a Pourbaix diagram (r2SCAN, with tabulated energies of ions and oxides) run on CuZn23Mo7TcN32 [P1], pH: 7 finished: driving force to decompose in water at pH 7 and 1.23 V = 2.38 eV per atom, share of its atoms other than O and H that dissolve or leave as gas at pH 7 and 1.23 V = 98 %, volume of the solids with oxygen that it turns into at pH 7 and 1.23 V, over its own = 0.0
a Pourbaix diagram (r2SCAN, with tabulated energies of ions and oxides) run on R-Nb2O5 [C2/m], pH: 7 finished: driving force to decompose in water at pH 7 and 1.23 V = 0.00 eV per atom, share of its atoms other than O and H that dissolve or leave as gas at pH 7 and 1.23 V = 0.00 %, volume of the solids with oxygen that it turns into at pH 7 and 1.23 V, over its own = 0.0
a Pourbaix diagram (r2SCAN, with tabulated energies of ions and oxides) run on c-BN, pH: 7 finished: driving force to decompose in water at pH 7 and 1.23 V = 2.58 eV per atom, share of its atoms other than O and H that dissolve or leave as gas at pH 7 and 1.23 V = 100 %, volume of the solids with oxygen that it turns into at pH 7 and 1.23 V, over its own = 0.0
a Pourbaix diagram (r2SCAN, with tabulated energies of ions and oxides) run on 15R-SiC, pH: 7 finished: driving force to decompose in water at pH 7 and 1.23 V = 6.40 eV per atom, share of its atoms other than O and H that dissolve or leave as gas at pH 7 and 1.23 V = 100 %, volume of the solids with oxygen that it turns into at pH 7 and 1.23 V, over its own = 0.0
a Pourbaix diagram (r2SCAN+U, with tabulated energies of ions and oxides) run on YBi3O6 [P2/c], pH: 7 finished: driving force to decompose in water at pH 7 and 1.23 V = 0.08 eV per atom, share of its atoms other than O and H that dissolve or leave as gas at pH 7 and 1.23 V = 25 %, volume of the solids with oxygen that it turns into at pH 7 and 1.23 V, over its own = 0.7
a Pourbaix diagram (r2SCAN, with tabulated energies of ions and oxides) run on RhSn10Ge4SbO32 [Cm], pH: 7 finished: driving force to decompose in water at pH 7 and 1.23 V = 0.05 eV per atom, share of its atoms other than O and H that dissolve or leave as gas at pH 7 and 1.23 V = 31 %, volume of the solids with oxygen that it turns into at pH 7 and 1.23 V, over its own = 0.7
a Pourbaix diagram (r2SCAN, with tabulated energies of ions and oxides) run on CaY2Be2P4ON10 [Cmm2], pH: 7 finished: driving force to decompose in water at pH 7 and 1.23 V = 2.93 eV per atom, share of its atoms other than O and H that dissolve or leave as gas at pH 7 and 1.23 V = 63 %, volume of the solids with oxygen that it turns into at pH 7 and 1.23 V, over its own = 1.7
a Pourbaix diagram (r2SCAN, with tabulated energies of ions and oxides) run on Li8Sr3Ca3Si4N12 [P1], pH: 7 finished: driving force to decompose in water at pH 7 and 1.23 V = 3.23 eV per atom, share of its atoms other than O and H that dissolve or leave as gas at pH 7 and 1.23 V = 100 %, volume of the solids with oxygen that it turns into at pH 7 and 1.23 V, over its own = 0.0
a Pourbaix diagram (r2SCAN+rVV10, with tabulated energies of ions and oxides) run on MgAl4As4Te [Pca2_1], pH: 7 finished: driving force to decompose in water at pH 7 and 1.23 V = 5.77 eV per atom, share of its atoms other than O and H that dissolve or leave as gas at pH 7 and 1.23 V = 10 %, volume of the solids with oxygen that it turns into at pH 7 and 1.23 V, over its own = 2.3
a Pourbaix diagram (r2SCAN, with tabulated energies of ions and oxides) run on Ba2LuHfHO5 [Cmcm], pH: 7 finished: driving force to decompose in water at pH 7 and 1.23 V = 0.72 eV per atom, share of its atoms other than O and H that dissolve or leave as gas at pH 7 and 1.23 V = 75 %, volume of the solids with oxygen that it turns into at pH 7 and 1.23 V, over its own = 0.2
a Pourbaix diagram (r2SCAN, with tabulated energies of ions and oxides) run on TaBO4 [I4_1/amd], pH: 7 finished: driving force to decompose in water at pH 7 and 1.23 V = 0.02 eV per atom, share of its atoms other than O and H that dissolve or leave as gas at pH 7 and 1.23 V = 50 %, volume of the solids with oxygen that it turns into at pH 7 and 1.23 V, over its own = 0.8
a Pourbaix diagram (r2SCAN+rVV10, with tabulated energies of ions and oxides) run on GdIn11Ge6Te35Se [P1], pH: 7 finished: driving force to decompose in water at pH 7 and 1.23 V = 3.94 eV per atom, share of its atoms other than O and H that dissolve or leave as gas at pH 7 and 1.23 V = 67 %, volume of the solids with oxygen that it turns into at pH 7 and 1.23 V, over its own = 0.3